compound  space group  system  theory  remark  volume [Å³ per atom]  measured
SOF2  P1, triclinic  -  PET-OMat-S+D3(BJ) (machine-learned potential)  -  17.6  -
BaSi4O9  C2, monoclinic  -  DFT-PBEsol  -  11.3  -
ordered Sc0.5In0.5N  P4/nmm, tetragonal  biaxially strained by +1.5% in the (001) plane  DFT-PBEsol  -  12.1  -
Ta4Ba5O15  P-3m1, trigonal  -  hybrid DFT (HSE06)  -  14.3  volume 14.29 Å³/atom (298 K, diffraction)
anatase TiO2  I41/amd, tetragonal  biaxially strained by +1.6% in the (001) plane  Buckingham (force field)  -  11.5  unstrained TiO2 (I41/amd): volume 11.37 Å³/atom (298 K, diffraction)
ordered Cs0.75Rb0.25AsH  P1, triclinic  external pressure of 2 GPa  DFT-PBEsol  -  23.4  -
SrH2S2  P-3m1, trigonal  -  r2SCAN+rVV10  -  21.6  -
OsC4O4  Ibam, orthorhombic  -  r2SCAN+rVV10  -  15.1  OsC4O4 (P21/c): volume 15.84 Å³/atom (diffraction)
ZnCaSrAs2  Cmc21, orthorhombic  biaxially strained by +0.8% in the (100) plane  DFT-PBEsol  -  24.6  -
NbLaO4  F-43m, cubic  -  DFT (r2SCAN)  -  35.8  NbLaO4 (C2/c): volume 13.85 Å³/atom (diffraction)
CaLiBi  I4/mmm  -  OFR2  -  26.8  -
SnCdNa2Te4  I-4, tetragonal  -  rVV10  -  38.7  -
Ca6Te2S3Se  C2, monoclinic  -  DFT-PBEsol  -  25.7  -
Na6K3As2P  Immm, orthorhombic  biaxially strained by -1.5% in the (010) plane  DFT-PBEsol  -  23.7  -
Zn3Cd2MgSe6  Cm, monoclinic  -  MACE-MPA-0+D3(BJ) (machine-learned potential)  -  25.3  -
Mg6Ga3SiGe2  C2  -  DFT (r2SCAN)  -  19.5  -
Ni2TaSi2  Fmmm, orthorhombic  -  hybrid DFT (HSE06)  -  12.6  -
In2Al5P3Sb4  R3m  -  SevenNet-0 (machine-learned potential)  -  27.6  -
ordered LiIn0.5Al0.5Se0.5S1.5  P1, triclinic  biaxially strained by -0.8% in the (001) plane  PET-MAD-S 1.6 (machine-learned potential)  -  22.0  -
AuPt7  Fm-3m, cubic  -  GFN1-xTB (tight binding)  -  17.3  -
CmPd2  Fd-3m  -  DFT (r2SCAN)  not the ground state  19.0  -
MgTl2S4  R-3m  -  HSE06+D3(BJ)  -  23.6  -
SnInCaH  P3m1, trigonal  -  PET-MAD-S 1.6 (machine-learned potential)  -  23.0  -
Au2VNb  P4/mmm, tetragonal  biaxially strained by -0.75% in the (110) plane  HSE03  -  16.2  -